Simulation summary

| compound | space group | system | theory | result | experiment |
|---|---|---|---|---|---|
| Bi3PS2 | Immm | - | PBEsol | density 8.191 g/cm³; mean distance to the nearest neighbour 2.875 Å; lattice constant a 4.498 Å; lattice constant b 5.784 Å; lattice constant c 11.25 Å; mean distance from the Bi site to its 6 nearest neighbours 2.917 Å | - |
| Zn2Sn2SeTe3 | R3m | - | PBEsol | density 6.785 g/cm³; mean distance to the nearest neighbour 2.899 Å; lattice constant a 4.147 Å; lattice constant c 40.92 Å; mean distance from the Zn site to its 6 nearest neighbours 2.834 Å | - |
| GaIn3Sb3As | Pmm2 | - | r2SCAN | density 5.570 g/cm³; mean distance to the nearest neighbour 2.678 Å; lattice constant a 4.474 Å; lattice constant b 9.017 Å; lattice constant c 6.314 Å; mean distance from the In site to its 4 nearest neighbours 2.792 Å | - |
| In6ZnGeN8 | P-42m | - | r2SCAN | density 6.716 g/cm³; mean distance to the nearest neighbour 2.037 Å; lattice constant a 4.881 Å; lattice constant c 9.747 Å; mean distance from the In site to its 4 nearest neighbours 2.161 Å | - |
| In2S2Se | Immm | - | HSE06 | density 5.021 g/cm³; mean distance to the nearest neighbour 2.609 Å; lattice constant a 3.809 Å; lattice constant b 5.336 Å; lattice constant c 12.13 Å; mean distance from the In site to its 6 nearest neighbours 2.673 Å | - |
| Ba2MgTe2F2 | P-4m2 | - | HSE06 | density 4.956 g/cm³; mean distance to the nearest neighbour 2.730 Å; lattice constant a 4.447 Å; lattice constant c 10.03 Å; mean distance from the Mg site to its 4 nearest neighbours 2.818 Å | - |
| TiRuCN | P-3m1 | - | r2SCAN | density 7.194 g/cm³; mean distance to the nearest neighbour 2.077 Å; lattice constant a 2.925 Å; lattice constant c 10.90 Å; mean distance from the Ru site to its 6 nearest neighbours 2.205 Å | - |
| Hf4Sn2Bi3Sb3 | Fmm2 | - | r2SCAN | density 10.77 g/cm³; mean distance to the nearest neighbour 2.994 Å; lattice constant a 8.265 Å; lattice constant b 8.268 Å; lattice constant c 17.54 Å; mean distance from Sb to its 5 nearest neighbours 3.071 Å | - |
| K2ZrClI3Br2 | Cm | - | r2SCAN | density 3.652 g/cm³; mean distance to the nearest neighbour 2.823 Å; lattice constant a 10.53 Å; lattice constant b 11.56 Å; lattice constant c 7.493 Å; β of the conventional cell 132.0 ° | - |
| KPN2 | Fd-3m | - | HSE06 | density 3.215 g/cm³; mean distance to the nearest neighbour 1.969 Å; lattice constant a 7.400 Å; mean distance from the K site to its 20 nearest neighbours 3.123 Å | - |
| SC16 GaAs | - | +1% [001] uniaxial strain | r2SCAN | density 5.663 g/cm³; mean distance to the nearest neighbour 2.415 Å; shortest distance from As to its first shell of neighbours 2.415 Å; longest distance from As to its first shell of neighbours 2.522 Å; mean transverse strain -0.209 % | unstrained GaAs (F-43m): density 5.31 g/cm³ (crystalline) |
| CdLa3O | Pm-3m | - | r2SCAN | density 6.890 g/cm³; mean distance to the nearest neighbour 2.752 Å; lattice constant a 5.084 Å; mean distance from the Cd site to its 12 nearest neighbours 3.595 Å | - |
| HgGeF6 | R-3 | - | PBEsol | density 5.822 g/cm³; mean distance to the nearest neighbour 1.877 Å; lattice constant a 5.193 Å; lattice constant c 14.19 Å; mean distance from the Ge site to its 6 nearest neighbours 1.816 Å | - |
| Zr3In | Pm-3n | - | r2SCAN | density 7.175 g/cm³; mean distance to the nearest neighbour 2.905 Å; lattice constant a 5.644 Å; mean distance from the In site to its 12 nearest neighbours 3.155 Å | - |
| Li3InAl2S6 | I-4 | - | r2SCAN | density 2.544 g/cm³; mean distance to the nearest neighbour 2.323 Å; lattice constant a 5.613 Å; lattice constant c 31.65 Å; mean distance from the S site to its 4 nearest neighbours 2.386 Å | - |
| Pb3TeSe8 | R-3m | - | r2SCAN+rVV10 | density 7.121 g/cm³; mean distance to the nearest neighbour 2.810 Å; lattice constant a 7.939 Å; lattice constant c 17.70 Å; mean distance from the Pb site to its 6 nearest neighbours 2.860 Å | - |
| ScZnGaGe | Pmmm | - | r2SCAN | density 6.256 g/cm³; mean distance to the nearest neighbour 2.819 Å; lattice constant a 3.956 Å; lattice constant b 4.017 Å; lattice constant c 4.220 Å; mean distance from the Ge site to its 12 nearest neighbours 2.875 Å | - |
| CaMgGe | P63mc | - | PBEsol | density 3.343 g/cm³; mean distance to the nearest neighbour 2.832 Å; lattice constant a 4.617 Å; lattice constant c 7.372 Å; mean distance from the Ge site to its 10 nearest neighbours 3.083 Å | - |
| HfInZn | P4/nmm | - | r2SCAN | density 9.512 g/cm³; mean distance to the nearest neighbour 2.919 Å; lattice constant a 3.187 Å; lattice constant c 12.33 Å; mean distance from the In site to its 14 nearest neighbours 3.359 Å | - |
| BaSnTe2 | P4/mmm | - | PBEsol | density 5.722 g/cm³; mean distance to the nearest neighbour 3.330 Å; mean distance from Sn to its 6 nearest neighbours 3.335 Å; mean distance from Ba to its 6 nearest neighbours 3.335 Å | - |
| ordered Cd0.75Zn0.25O | Pm | - | r2SCAN | density 6.441 g/cm³; mean distance to the nearest neighbour 2.078 Å; lattice constant a 5.604 Å; lattice constant b 3.491 Å; lattice constant c 6.148 Å; β of the conventional cell 90.40 ° | - |
| BaPt2Zn3 | P6/mmm | - | r2SCAN | density 10.24 g/cm³; mean distance to the nearest neighbour 2.730 Å; lattice constant a 5.852 Å; lattice constant c 3.955 Å; mean distance from the Ba site to its 18 nearest neighbours 3.481 Å | - |
| CaY2InC | P4/mmm | - | r2SCAN | density 4.689 g/cm³; mean distance to the nearest neighbour 2.675 Å; lattice constant a 4.914 Å; lattice constant c 5.056 Å; mean distance from the C site to its 6 nearest neighbours 2.481 Å | - |
| TiV2CN2 | I4mm | - | r2SCAN | density 5.801 g/cm³; mean distance to the nearest neighbour 2.029 Å; lattice constant a 2.930 Å; lattice constant c 12.66 Å; mean distance from the V site to its 6 nearest neighbours 2.086 Å | - |
| SrLaF5 | C2/c | - | r2SCAN | density 5.057 g/cm³; mean distance to the nearest neighbour 2.423 Å; lattice constant a 4.399 Å; lattice constant b 16.31 Å; lattice constant c 5.894 Å; β of the conventional cell 92.76 ° | - |
| TiS3 | P21/m | - | HSE06+D3 | density 3.241 g/cm³; mean distance to the nearest neighbour 2.226 Å; lattice constant a 4.945 Å; lattice constant b 3.378 Å; lattice constant c 8.900 Å; β of the conventional cell 96.83 ° | density 3.22 g/cm³ (pycnometry), a = 4.973, b = 3.405, c = 8.815 Å (powder XRD at room temperature, on the paper's own axes) |
| ZrO2 | P42/nmc | - | PBEsol | density 6.152 g/cm³; mean distance to the nearest neighbour 2.074 Å; lattice constant a 3.584 Å; lattice constant c 5.177 Å; mean distance from the Zr site to its 7 nearest neighbours 2.199 Å | density 6.1 g/cm³ (tetragonal, theoretical density), a = 3.596, c = 5.177 Å (diffraction) |
| V9TiRe2 | Cmmm | - | PBEsol | density 9.111 g/cm³; mean distance to the nearest neighbour 2.559 Å; lattice constant a 4.258 Å; lattice constant b 12.64 Å; lattice constant c 5.950 Å; mean distance from Re to its 8 nearest neighbours 2.599 Å | - |
| Mo2SiGe3 | C2 | - | r2SCAN | density 8.215 g/cm³; mean distance to the nearest neighbour 2.568 Å; lattice constant a 4.743 Å; lattice constant b 8.568 Å; lattice constant c 4.957 Å; β of the conventional cell 118.5 ° | - |
| Ti2WCu | P4/mmm | - | r2SCAN | density 9.390 g/cm³; mean distance to the nearest neighbour 2.697 Å; lattice constant a 3.175 Å; lattice constant c 6.018 Å; mean distance from the Cu site to its 14 nearest neighbours 2.888 Å | - |
| L10 NiPd | - | - | r2SCAN | density 10.62 g/cm³; mean distance to the nearest neighbour 2.607 Å; lattice constant a 2.692 Å; lattice constant c 3.561 Å; mean distance from the Pd site to its 12 nearest neighbours 2.635 Å | - |
| ceria (CeO2) | Fm-3m | +0.8% uniaxial strain along [110] | r2SCAN | density 7.103 g/cm³; mean distance to the nearest neighbour 2.346 Å; shortest distance from Ce to its first shell of neighbours 2.346 Å; longest distance from Ce to its first shell of neighbours 2.364 Å; mean transverse strain -0.274 % | unstrained CeO2 (Fm-3m): density 7.28 g/cm³ |